First-principles data

Ag2AlCa3 (P4/mmm); MACE-MPA-0 (machine-learned potential); volume: 26 A^3/atom
AlMo6Rh (Pm-3); PET-MAD-S 1.6 (machine-learned potential); volume: 15 A^3/atom
InSn (P4/mmm), uniaxial [100] strain of +1%; DFT-LDA (remark: doubtful: the k-mesh, or the interpolation on it, may be too coarse); volume: 26 A^3/atom
Ga3La2Y (P4/mmm); OFR2; volume: 25 A^3/atom
Al8Ni3Pt (Pm-3m); SevenNet-0 (machine-learned potential); volume: 16 A^3/atom
InTi5 (P-62m), -0.5% (0001) biaxial strain; r²SCAN; volume: 18 A^3/atom
Co2Ge2Hf (I4/mmm); PET-OMat-S (machine-learned potential); volume: 15 A^3/atom
full-Heusler GeLiPd2; DFT-LDA; volume: 13 A^3/atom
BeCdHgS3 (Cm); GGA-PBEsol; volume: 21 A^3/atom
Ca2CsRbSb2 (P4mm); r²SCAN; volume: 43 A^3/atom
BiO5V (C2/c), -0.75% (001) biaxial strain; DFT-LDA; volume: 15 A^3/atom
Ir2La (Fd-3m); vdW-DF-C09; volume: 19 A^3/atom [experimental value: volume 18.92 Å³/atom (diffraction)]